Computed values

* potassium niobate (P4mm, No. 99), -1.6% biaxial strain in the (001) plane: DFT (PBE) (remark: doubtful; without LO-TO splitting) top zone-centre optical mode 733 cm-1; vs expt.: unstrained KNbO3 (orthorhombic perovskite, Amm2): highest zone-centre phonon = 601 cm⁻¹ (ceramic, Raman)
* ordered Zn0.5Hg0.5S (P-4m2, No. 115): DFT (PBE) θD from elastic constants 199.5 K